Simulation summary

| formula | symmetry | case | experiment | functional | remark | result |
|---|---|---|---|---|---|---|
| hexagonal NbSeTe | P6_3mc | - | - | DFT (LDA) | - | DOS within ~0.2 eV of EF 1.015 states/eV per atom |
| hexagonal TaWS4 | P-6m2 | - | - | PBE+D3(BJ) | - | E_f -1.0 eV atom⁻¹ |
| trigonal BaCd2SbBi | P3m1 | (11-20)-oriented surface, film 4.9 angstroms in thickness | - | DFT-PBE | - | mean NN distance 3.016 Å; film thickness measured between the outermost atomic centers 3.143 Å; minimum distance between any two atoms 2.856 Å |
| GaAlO3 | Cm | Pb substituting for Al (4-fold site), 25% Pb | - | DFT-PBE | doubtful | net spin magnetic moment per cell 0.341 μB; maximum site-projected spin moment 0.069 μB |
| Rb2SnO2 | P212121 | (100) surface, 11.8 Å film | - | r2SCAN+D3(BJ) | - | electron affinity (EA) 0.8 eV |
| InGa2P2As | I-4m2 | Ge substituting for As, 1 in 5 | - | DFT-PBE | - | cell parameter a 4.054 Å; cell length c 17.27 Å; average nearest-neighbor distance at the 4-coordinate dopant site 2.454 Å; volume change per atom 0.189 % |
| β-Si3N4 | - | (0001)-oriented surface, film 5.9 angstroms in thickness | - | DFT-PBE | - | valence band maximum below the vacuum level 6.1 eV |
| hexagonal In2Bi | P6_3/mmc | (11-20)-oriented surface, film 11.0 angstroms in thickness | - | DFT-PBE | - | theoretical band gap 0.0 eV |
| SnSi3Ge4 | Cm | - | - | DFT (r2SCAN) | - | cell parameter a 13.33 Å; lattice constant b 4.016 Å; cell length c 6.970 Å; interaxial angle β in the conventional cell 99.93 deg |
| rhombohedral In2Ga2AlAs5 | R3m | (11-20)-oriented surface, film 8.3 angstroms in thickness | - | AM05 | - | electron affinity (EA) 3.8 eV |
| SrPd2BiP | I4mm | (110) surface, 6.6 Å film | - | optB88-vdW | - | theoretical band gap 0.0 eV |
| NaHS | - | (100)-oriented film, ca. 11 Å thick, in the ordered crystal's own setting, outermost Na sites occupied by Ag | - | HSE06@PBE | - | theoretical band gap 2.9 eV |
| orthorhombic PtPdSi2 | Pmn2_1 | Zn(Pt), 12.5% Zn-doped | - | DFT-PBEsol | - | DOS within ~0.4 eV of EF 0.280 states/eV per atom |
| monoclinic MgAl4 | C2/m | - | - | PET-OMAD-S (machine-learned potential) | - | K0 71 GPa |
| ScZnInO4 | R3m, #160 | B on the Zn site, 1 in 4 | - | DFT-PBEsol | - | substitution energy E_sub -0.3 eV |
| M'-YTaO4 | P2/c | (010)-oriented surface, film 16.3 angstroms in thickness | YTaO4 (P2/c): optical gap 5.1 eV (at an unstated temperature, from absorption and luminescence, on a powder) | HSE06@PBE | - | theoretical band gap 6.0 eV |